DFT results

According to r2SCAN, trigonal RaBa₃Ta₂O₉ [P3, trigonal] has an average volume per atom of 16.8 A^3/atom. At the HSEsol level, orthorhombic BaHgO₂ [Pnnm, orthorhombic] shows a computed energy gap of 4.05 eV. According to r²SCAN+rVV10, RbLiBe2O3 [Cmcm] has an average volume per atom of 15.1 A^3/atom. At the r²SCAN+rVV10 level, CsTaB2O6 [Amm2] shows an average volume per atom of 14.5 A^3/atom. As measured, CsTaB2O6 (Pmn21) has a volume of 14.41 Å³/atom (diffraction). According to HSE06, tetragonal Rb₂CaTa₂O₇ [I4/mmm, tetragonal] has a computed minimum direct band gap of 4.17 eV. According to HSE06, BeSiN2 [Pmc21] has a magnetic moment of 0.00 μB per atom. At the PBE level, trigonal MnFeGe₃ [P3m1, trigonal] shows a largest site-resolved magnetic moment of 1.99 μ_B, a magnetisation μ0M of 0.00 T, an unsigned degree of spin polarisation at EF of 0.0 % and an energy of the lowest non-ferromagnetic order relative to the ferromagnetic state of -57 meV per magnetic atom. At the r2SCAN level, monoclinic CaCd₂Fe(SO₄)₄ [Pm, monoclinic] shows a ΔHf of -1.71 eV atom⁻¹. According to r²SCAN+D4, 2H-tungsten disulfide has a magnetic moment of 0.00 μB per atom. According to r²SCAN+U, orthorhombic CoWCl₅ [Cmme, orthorhombic] has a magnetic moment of 0.00 μB per atom. At the HSE06 level, trigonal Lu₃H₃Te₂Se [P3m1, trigonal] shows a computed minimum direct band gap of 2.44 eV. At the r2SCAN level, MnCo3B4 [Pmm2] shows a volumetric mass density of 7.26 g cm⁻³, a cohesive energy of 5.55 eV atom⁻¹ and a total DOS at the Fermi energy of 0.557 per eV per atom. According to r2SCAN, orthorhombic LiCoSCl [I2₁2₁2₁, orthorhombic] has a volumetric mass density of 2.76 g cm⁻³ and a cohesive energy of 3.71 eV atom⁻¹. According to r²SCAN+U, cubic Sr₂CoTiO₆ [Fm-3m, cubic] (remark: the magnetic order is undecided) has a magnetic moment of 0.10 μB per atom. According to r²SCAN+U, tetragonal PuVO₄ [I4₁/a, tetragonal] has an average volume per atom of 12.6 A^3/atom. At the r2SCAN level, tetragonal MnAl₂Te₄ [I-42m, tetragonal] shows a volumetric mass density of 4.60 g cm⁻³, a formation energy with respect to competing phases of 11 meV per atom and a cohesive energy of 3.35 eV atom⁻¹. According to HSE06, hexagonal SrZnSi₂N₄ [P-62c, hexagonal] has a computed energy gap of 3.29 eV. At the r2SCAN level, cubic Co₂RhSn [F-43m, cubic] shows a largest site-resolved magnetic moment of 1.91 μ_B, a magnetisation μ0M of 0.73 T, an unsigned degree of spin polarisation at EF of 49 % and an energy of the lowest non-ferromagnetic order relative to the ferromagnetic state of 72 meV per magnetic atom. At the r²SCAN+rVV10 level, monoclinic PbCu₂O₂ [C2/c, monoclinic] shows a ΔHf of -0.81 eV atom⁻¹. According to r2SCAN, cubic LuMgCo₄ [F-43m, cubic] has a computed energy gap of 0.00 eV. According to r2SCAN, tetragonal TaNb₂O₃ [P4/mmm, tetragonal] has a ΔHf of -2.20 eV atom⁻¹. At the LDA level, tetragonal K₂NaIF₂ [P4/mmm, tetragonal] (compare: mixture) shows a volume in the local-density approximation of 21.02 A^3/atom and a LDA-calculated formation enthalpy ΔHf at 0 K of -2.418 eV atom⁻¹. At the HSE06 level, Lu10O11(SeO3)4 [C2/c] shows a ΔHf of -2.75 eV atom⁻¹. According to r²SCAN+rVV10, monoclinic SrPt₂Bi₂ [P2₁/m, monoclinic] has a magnetic moment of 0.00 μB per atom.